Calculated properties

SrCd2As2 in P-3m1, in the unit cell of SrCd2P2 by DFT (PBEsol) => minimum optical phonon frequency ω_min at the Γ point (imaginary modes negative) 66.41 cm⁻¹
NaCrMn3O8 in P-1 by DFT (PBE) => total magnetic moment per atom 0.00 μ_B/atom
GeSi3C6 in R3m, at 1.5 GPa by rev-vdW-DF2 => mean atomic volume 10.0 A^3/atom
ThCr2Si2-type PrCo2Si2 by CHGNet 0.3.0 (machine-learned potential) => mean atomic volume 15.7 A^3/atom
HfTiNb2O8 in C222 by DFT (r2SCAN) (remark: doubtful: it includes the strain energy of another functional's geometry) => ΔH_f -3.10 eV/atom
BaCd2As2 in P-3m1, on the lattice of BaCd2Sb2 by DFT (PBEsol) => calculated energy band gap 0.00 eV; vs lab value: unstrained BaCd2As2 (P-3m1): band gap 0.73 eV (powder, photoluminescence)
ScAl3C3 in P6_3/mmc by PET-OMAD-S (machine-learned potential) => mean atomic volume 11.5 A^3/atom; vs lab value: volume 11.68 Å³/atom (diffraction)
ordered GaSe0.5S0.5 in P-6m2 by PBEsol+D3 (remark: doubtful: it includes the strain energy of another functional's geometry) => ΔH_f -0.64 eV/atom